Within PBEsol, Cd6YLa (P4/nmm, #129) (superlattice with 2/2 periodicity) is found to have a volume of 22.9 Å³/atom.

Within PBEsol, Cr3Si-type AlMo3 is found to have a volume of 14.9 Å³/atom.

Na2GeO3 (Cmc21, #36) was studied in MACE-MPA-0 (machine-learned potential), where its volume equals 14.5 Å³/atom. As measured, it has a volume of 13.78 Å³/atom (diffraction).

Within r²SCAN, Ag2Ca2SrBa (Amm2, #38) (superlattice with 1/1 periodicity) is found to have a volume of 35.6 Å³/atom.

Within SevenNet-0 (machine-learned potential), delafossite GaCuO2 is found to have a volume of 11.3 Å³/atom. Experimentally, it has a volume of 11.32 Å³/atom (diffraction).

Within PBEsol, Au2CuLa (Cmcm, #63) is found to have a volume of 20.7 Å³/atom.

Within rev-vdW-DF2, PtMnSe2S2 (P21/m, #11) (superlattice with 2/2 periodicity) is found to have a volume of 19.3 Å³/atom.

Within CHGNet 0.3.0 (machine-learned potential), zircon-type VScO4 is found to have a volume of 12.2 Å³/atom. In experiments on VScO4 (I41/amd), the volume is 11.79 Å³/atom (296 K, diffraction).